First-principles data

At the optB88-vdW level, Ti<sub>2</sub>Cu<sub>2</sub>InGa (P-6m2) (in the Ti<sub>2</sub>Pd<sub>2</sub>InGa lattice) shows a computed E<sub>g</sub> of 0.00 eV.
According to DD-PBE0, Li<sub>3</sub>AgCl<sub>4</sub> (R3m) (ε<sub>biax</sub> = +1% in the (0001) plane) has a computed E<sub>g</sub> of 6.07 eV.
At the r2SCAN-L level, MgHgSe2 (C2/m) shows a computed E<sub>g</sub> of 0.98 eV.
At the rVV10 level, Zr<sub>2</sub>NbCo<sub>2</sub> (Immm) (ε<sub>biax</sub> = +3.6% in the (001) plane) shows a computed E<sub>g</sub> of 0.00 eV.
According to HSE06, Sc<sub>3</sub>C<sub>2</sub> (R-3m) has a computed E<sub>g</sub> of 0.00 eV.
According to HSE06, MgCd<sub>3</sub>Se<sub>4</sub> (P-43m) has a computed E<sub>g</sub> of 2.01 eV.
At the PBEsol0 level, Sc<sub>2</sub>S<sub>2</sub>Te (Immm) (ε<sub>biax</sub> = +4.5% in the (100) plane) shows a computed E<sub>g</sub> of 2.02 eV.
At the HSE06 level, Cu<sub>4</sub>MnSe<sub>4</sub> (I-42m) shows a computed E<sub>g</sub> of 0.00 eV.
At the optB88-vdW level, Ba<sub>2</sub>Sb (I4/mmm) (uniaxial [110] strain of -1%) shows a computed E<sub>g</sub> of 0.00 eV.
According to HSE06, PtRuCuAl (P4<sub>2</sub>/mmc) has a computed E<sub>g</sub> of 0.00 eV.
According to HSE06, BeAu<sub>2</sub>SiTe<sub>4</sub> (I-4) has a computed E<sub>g</sub> of 1.00 eV.
According to LDA (VWN), IrRhPt<sub>10</sub> (C2/m) has a computed E<sub>g</sub> of 0.00 eV.
According to r2SCAN+rVV10, Mn<sub>2</sub>FeSi (F-43m) (remark: not the ground state) has a computed E<sub>g</sub> of 0.00 eV.
At the PBEsol level, LaZrCo<sub>2</sub>Si<sub>2</sub> (P-3m1) shows a computed E<sub>g</sub> of 0.00 eV.
At the LDA (VWN) level, MoNi<sub>4</sub> (I4/m) (ε<sub>biax</sub> = +3% in the (001) plane) shows a computed E<sub>g</sub> of 0.00 eV. Measurements on unstrained MoNi4 (I4/m) find a band gap of 0 eV (metallic, no gap).
At the HSE06+D3 level, SeTe<sub>2</sub> (P1) shows a computed E<sub>g</sub> of 1.16 eV.
At the r2SCAN+rVV10 level, SrAg<sub>2</sub>Au<sub>2</sub> (I4/mmm) shows a computed E<sub>g</sub> of 0.00 eV.
At the HSE06 level, B<sub>2</sub>AsN (P-4m2) (under an applied pressure of 8 GPa) shows a computed E<sub>g</sub> of 0.86 eV.
According to HSE06, Nb5VC6 (P-3m1) has a computed E<sub>g</sub> of 0.00 eV.
According to M06-2X, HgMg<sub>3</sub>STe<sub>3</sub> (C2) (in the HgMn<sub>3</sub>STe<sub>3</sub> lattice) has a computed E<sub>g</sub> of 3.97 eV.
At the optPBE-vdW level, Mg<sub>3</sub>CuNi<sub>2</sub>In<sub>3</sub> (P-62m) shows a computed E<sub>g</sub> of 0.00 eV.
According to HISS, MgHg<sub>4</sub>S<sub>4</sub>Se (R3m) (ε<sub>biax</sub> = +1.6% in the (0001) plane) has a computed E<sub>g</sub> of 1.16 eV.
At the HSE06 level, double perovskite WCdBa₂O₆ shows a computed E<sub>g</sub> of 4.57 eV.
According to HSE06, MgY<sub>3</sub>N (Pm-3m) ((001) plane strained biaxially by +3%, remaining dimensions unchanged) has a computed E<sub>g</sub> of 0.00 eV.